| Compound | Space group | System | Method | Remark | Result | measured |
|---|---|---|---|---|---|---|
| MnNi5 | P-6m2 | - | PBEsol | - | lowest optical phonon at the zone centre (negative if imaginary) 72.15 cm⁻¹ | - |
| tetragonal LuScCu$_2$O$_2$Te$_2$ | P4mm, tetragonal | - | r2SCAN | - | lowest optical phonon at the zone centre (negative if imaginary) 44.02 cm⁻¹ | - |
| trigonal ZrPt$_2$SSe$_5$ | P3m1, trigonal | uniaxially strained by +2.25% along [0001], zero transverse strain | GFN1-xTB (tight binding) | doubtful: it relaxed to a cell whose proportions differ from the given one's by over 8% | lowest optical phonon at the zone centre (negative if imaginary) -28.76 cm⁻¹ | - |
| cubic RaTiO$_3$ | Pm$\bar{3}$m, cubic | - | PET-MAD-S 1.6 (machine-learned potential) | - | lowest optical phonon at the zone centre (negative if imaginary) -110.0 cm⁻¹ | - |
| trigonal TiWAu | P$\bar{3}$m1, trigonal | - | PET-OMAD-S (machine-learned potential) | - | lowest optical phonon at the zone centre (negative if imaginary) 79.15 cm⁻¹ | - |
| L21 TiCo$_2$Al | - | +3.6% biaxial strain parallel to (001), zero out-of-plane strain | EAM (force field) | - | lowest optical phonon at the zone centre (negative if imaginary) 144.5 cm⁻¹ | - |
| orthorhombic Li$_2$Pb | Cmcm, orthorhombic | - | PBEsol | - | lowest optical phonon at the zone centre (negative if imaginary) 28.71 cm⁻¹ | - |
| S | P3221 | -0.75% uniaxial strain along [0001] | rVV10 | doubtful: it relaxed to a cell whose proportions differ from the given one's by over 8% | lowest optical phonon at the zone centre (negative if imaginary) 18.61 cm⁻¹ | - |
| B3As2Sb | I-4m2 | - | PBEsol | - | lowest optical phonon at the zone centre (negative if imaginary) 132.2 cm⁻¹; mean lattice thermal conductivity at 300 K 288.5 W/(m K); lattice thermal conductivity across the c axis at 300 K 350.3 W/(m K); mean lattice thermal conductivity at 300 K with a single isotope of each element 347.4 W/(m K) | - |
| rhombohedral NaGeCl$_3$ | R3c, rhombohedral | (0001) plane strained biaxially by +1.5% | GAM | - | lowest optical phonon at the zone centre (negative if imaginary) 44.67 cm⁻¹; mean electronic relative permittivity 2.786; long-wavelength refractive index (mean over directions) 1.669; birefringence (extraordinary less ordinary index) -0.030 | - |
| BaTiF6 | R-3m | -1.2% uniaxial strain along [11-20] | r2SCAN | - | lowest optical phonon at the zone centre (negative if imaginary) -42.66 cm⁻¹; mean electronic relative permittivity 2.538; long-wavelength refractive index (mean over directions) 1.593 | - |
| trigonal Be$_3$Zn$_3$S$_5$Se | P3m1, trigonal | (0001) plane strained biaxially by +2% | r2SCAN | - | lowest optical phonon at the zone centre (negative if imaginary) 47.75 cm⁻¹; mean electronic relative permittivity 5.281; long-wavelength refractive index (mean over directions) 2.298; birefringence (extraordinary less ordinary index) 0.004 | - |
| trigonal SrPbTeO$_6$ | P312, trigonal | - | PET-OMAD-S (machine-learned potential) | - | lowest optical phonon at the zone centre (negative if imaginary) 83.40 cm⁻¹; mean lattice thermal conductivity at 300 K 4.013 W/(m K); lattice thermal conductivity across the c axis at 300 K 4.635 W/(m K); lattice thermal conductivity along the c axis at 300 K 2.770 W/(m K); mean lattice thermal conductivity at 300 K with a single isotope of each element 4.033 W/(m K) | - |
| orthorhombic Ga$_3$P$_2$Sb | Imm2, orthorhombic | - | PBEsol | - | lowest optical phonon at the zone centre (negative if imaginary) 65.18 cm⁻¹ | - |
| monoclinic GeSi$_3$ | P2/m, monoclinic | - | GFN1-xTB (tight binding) | - | lowest optical phonon at the zone centre (negative if imaginary) 67.83 cm⁻¹ | - |
| rhombohedral CuInTe$_2$ | R3m, rhombohedral | - | PBEsol | - | lowest optical phonon at the zone centre (negative if imaginary) 30.85 cm⁻¹; mean lattice thermal conductivity at 300 K 6.133 W/(m K); lattice thermal conductivity across the c axis at 300 K 6.855 W/(m K); lattice thermal conductivity along the c axis at 300 K 4.689 W/(m K); mean lattice thermal conductivity at 300 K with a single isotope of each element 6.194 W/(m K) | CuInTe2 (I-42d): thermal conductivity 5.9 W/(m K) (300 K, less the electrons' part, lattice part); CuInTe2 (chalcopyrite, I-42d): thermal conductivity 4.9 W/(m K) (300 K) |
| hexagonal Sr$_2$Au$_2$PAs | P$\bar{6}$m2, hexagonal | - | r2SCAN | - | lowest optical phonon at the zone centre (negative if imaginary) 54.14 cm⁻¹ | - |
| rhombohedral Ga$_4$BP$_4$Sb | R3m, rhombohedral | P = 9 GPa | PET-OMAD-S (machine-learned potential) | - | lowest optical phonon at the zone centre (negative if imaginary) 25.50 cm⁻¹ | - |
| monoclinic FePtNi$_{10}$ | C2/m, monoclinic | uniaxially strained by -1.6% along [010] | r2SCAN | - | lowest optical phonon at the zone centre (negative if imaginary) 108.7 cm⁻¹ | - |
| trigonal GeSSe | P3m1, trigonal | - | r²SCAN+D3(BJ) | - | lowest optical phonon at the zone centre (negative if imaginary) 20.38 cm⁻¹ | - |
| hexagonal ZnMoN$_2$ | P6$_3$/mmc, hexagonal | (10$\bar{1}$0) plane strained biaxially by -0.75% | r2SCAN | - | lowest optical phonon at the zone centre (negative if imaginary) 76.62 cm⁻¹ | - |
| rhombohedral CoNi$_2$Al | R$\bar{3}$m, rhombohedral | lattice fixed to that of CoNi$_2$Cu | PET-OMat-S (machine-learned potential) | - | lowest optical phonon at the zone centre (negative if imaginary) 100.4 cm⁻¹ | - |
| orthorhombic CdHgZnTe$_3$ | Pmm2, orthorhombic | - | PBEsol | - | lowest optical phonon at the zone centre (negative if imaginary) 22.11 cm⁻¹; mean lattice thermal conductivity at 300 K 1.945 W/(m K); mean lattice thermal conductivity at 300 K with a single isotope of each element 1.956 W/(m K) | - |
| cubic Ba$_6$ZrSe$_8$ | Fm$\bar{3}$m, cubic | - | PBEsol | - | lowest optical phonon at the zone centre (negative if imaginary) 44.46 cm⁻¹; mean electronic relative permittivity 5.587; mean lattice thermal conductivity at 300 K 2.035 W/(m K); mean lattice thermal conductivity at 300 K with a single isotope of each element 2.049 W/(m K); long-wavelength refractive index (mean over directions) 2.364; birefringence (extraordinary less ordinary index) 0.000 | - |